Calculated properties

Within PET-OMAD-S (machine-learned potential), Zr₃TiN₄ (space group Pmmm, #47) (-0.8% biaxial strain parallel to (010)) is found to have an energy relative to the unstrained cell of 2.710 meV/atom and a mean in-plane stress, positive in tension of -4.941 GPa.

Pb2HfSnO6 (space group P4/mmm) was studied in r²SCAN+rVV10 (remark: doubtful: it includes the strain energy of another functional's geometry), where its formation energy equals -2.28 eV per atom.

hexagonal close-packed elemental lead was studied in DFT-r2SCAN, where its density of states within about 0.2 eV of the Fermi level equals 0.539 states/eV per atom.

SrAl₄ (space group I4/mmm, #139) (+1.5% strain applied along the [001] axis) was studied in DFT-PBE, where its mean transverse strain equals -0.407 %.

Hf2VTiSi4 (space group Pm) was studied in r²SCAN+SOC, where its density of states within about 0.2 eV of the Fermi level equals 0.437 states/eV per atom.

AgAsF₄ (space group Cmmm, #65) was studied in DFT-PBEsol (remark: doubtful), where its hole mass (harmonic mean over directions) equals 0.999 m_e.

Within HSEsol, lead(IV) fluoride (space group I4/mmm, #139) is found to have a calculated smallest direct gap of 3.999 eV.

trinickel boride (space group Pnma, #62) (pressurized to 6 GPa) was studied in DFT-PBEsol, where its volume equals 8.9 Å³ per atom. In experiments on Ni3B (Pnma) at ambient pressure, the volume is 9.48 Å³/atom (293 K, diffraction).

LiNbS3 (space group R-3) (-0.75% uniaxial strain along [1-100]) was studied in DFT-PBEsol (remark: doubtful), where its mean electron effective mass equals 0.83 electron masses.

Within DFT-PBE, Nb₂S₅ (space group I4/mmm, #139) is found to have a lowest optical phonon at the zone centre (negative if imaginary) of -48.33 cm⁻¹.

TiReS3Se (space group P3m1) was studied in DFT (LDA), where its density of states within about 0.2 eV of the Fermi level equals 0.650 states/eV per atom.

Hg₂MgS₂Se (space group I4̄m2, #119) was studied in DFT-PBEsol, where its shear modulus (Hill average) equals 15.65 GPa, its Young's modulus (Hill average) equals 42.93 GPa, its elastic constant C11 equals 85.15 GPa, its elastic constant C12 equals 36.94 GPa and its elastic constant C13 equals 49.62 GPa.

WO3 (space group R-3c) was studied in DFT-PBE, where its calculated band gap equals 0.64 eV. In the lab, WO3 (P21/c) shows a band gap of 2.7 eV (indirect).

Within DFT-PBEsol, Fe₆CoNi₅ (space group P4/mmm, #123) (+2% biaxial strain parallel to (001)) is found to have a strain normal to the (001) plane of -2.349 %.

Within PBE+D3(BJ), HAsSe₃ (space group R3̄, #148) is found to have a calculated band gap of 0.00 eV.

Pb₃ZrNb₂O₉ (space group Cmmm, #65) (+1.6% biaxial strain parallel to (001)) was studied in DFT-r2SCAN, where its density of states within about 0.4 eV of the Fermi level equals 0.319 states/eV per atom, its energy relative to the unstrained cell equals 7.987 meV/atom and its mean in-plane stress, positive in tension equals 5.496 GPa.

Ni₄GeSi₃ (space group Pm, #6) (+1% strain applied along the [010] axis) was studied in DFT-PBEsol, where its longest distance from Ge to its first shell of neighbours equals 2.735 Å and its mean transverse strain equals -0.406 %.

HgCdSTe (space group R3m) was studied in DFT-PBEsol, where its lattice constant a equals 4.358 Å, its lattice constant c equals 21.46 Å, its density equals 6.669 g/cm³, its mean distance to the nearest neighbour equals 2.613 Å, its shortest distance from Te to its first shell of neighbours equals 2.763 Å and its longest distance from Te to its first shell of neighbours equals 2.811 Å.

Within revPBE+D3(BJ), a two-dimensional structure of KSbSeTe is found to have a formation energy of -0.47 eV per atom.

Within DFT-PBE, MnFe₅Co (space group Cm, #8) (+1% biaxial strain parallel to (100)) is found to have a calculated band gap of 0.00 eV.

Within DFT-PBE, copper monofluoride (space group F4̄3m, #216) is found to have a mean Fermi velocity of 1.125 10⁵ m/s.

WMoS₂Te₂ (space group P6̄m2, #187) (+2.25% shear deformation between [112̄0] and [0001]) was studied in PBE+D3(BJ), where its lowest optical phonon at the zone centre (negative if imaginary) equals 28.51 cm⁻¹.

Within SevenNet-l3i5 (machine-learned potential), TiHfGe₂Si₂ (space group C2, #5) is found to have a shear modulus (Hill average) of 64.41 GPa and a Young's modulus (Hill average) of 161.3 GPa.

HfZn (space group Pm3̄m, #221) was studied in PET-OMat-S (machine-learned potential), where its formation energy equals -0.20 eV per atom.